DFT results

monoclinic ordered Cs1.5Rb0.5AuAs (Pm) by r2SCAN meta-GGA => mean electron mass 0.43 electron masses
cubic ScZrGe4 (scandium zirconium germanide) (F-43m) by DFT (PBEsol) => energy of formation -0.15 eV per atom
W2AuPd3 (Pmm2), +1.6% uniaxial strain along [001] by DFT-LDA => density of states within about 0.2 eV of the Fermi level 0.540 states/eV per atom
B19 VPt by r2SCAN meta-GGA => density 14.58 g/cm³, mean distance to the nearest neighbour 2.664 Å, lattice constant a 4.378 Å, lattice constant b 2.681 Å, lattice constant c 4.776 Å, mean distance from the V site to its 12 nearest neighbours 2.702 Å [experiment: a = 4.413, b = 2.693, c = 4.767 Å (X-ray powder diffraction, on the paper's own axes)]
tetragonal La4Pd2Zn2BC (I4/mmm) by HSE06 hybrid DFT => computed band gap 0.00 eV
hexagonal intermetallic BaLaCu4 (P6/mmm) by SG4 (remark: doubtful) => density of states within about 0.2 eV of the Fermi level 0.545 states/eV per atom
ramsdellite titanium(IV) oxide, external pressure of 5 GPa by GFN1-xTB (tight binding) => volume 9.4 Å³ per atom [experiment: TiO2 (Pnma) at ambient pressure: volume 11.43 Å³/atom (diffraction)]
Ta2NiIrPt2Zn2 (C222), +1.6% biaxial strain in the (001) plane by SOGGA => volume 14.6 Å³ per atom
rhombohedral intermetallic Pd2CuSn4 (R-3m), sheared by +5.4% between the [0001] and [1-100] axes by HSEsol => computed band gap 0.00 eV
rhombohedral Sn3S3Se2Te (R3) by rVV10 => shear modulus (Hill average) 16.38 GPa, Young's modulus (Hill average) 42.46 GPa, elastic constant C11 92.84 GPa, elastic constant C12 30.29 GPa, elastic constant C13 20.29 GPa
Sn2O3 (C2/m) by rVV10 => volume 16.1 Å³ per atom
hexagonal Zr3V3SiAs2 (P-62m) by AM05 => density of states within about 0.2 eV of the Fermi level 0.722 states/eV per atom, spin polarisation near the Fermi level 36.10 %, largest spin moment on one atom 0.981 μB
VAu (P2/m) by SevenNet-l3i5 (machine-learned potential) => shear modulus (Hill average) 32.06 GPa, Young's modulus (Hill average) 90.37 GPa, Poisson's ratio (Hill average) 0.409, longitudinal speed of sound in a polycrystal 4.003 km/s, transverse speed of sound in a polycrystal 1.569 km/s, elastic Debye temperature 211.0 K
tetragonal AgHg2GaSe4 (silver mercury gallium selenide) (I-42m) by ωB97X => computed band gap 4.43 eV
orthorhombic intermetallic BaCdSn (Cmcm) by HSE06 hybrid DFT => density of states within about 0.4 eV of the Fermi level 0.205 states/eV per atom
orthorhombic intermetallic FePb2 (Fmmm) by r2SCAN meta-GGA => density of states within about 0.4 eV of the Fermi level 0.654 states/eV per atom, highest zone-centre vibration of the computed cell 151.3 cm⁻¹, largest spin moment on one atom 3.002 μB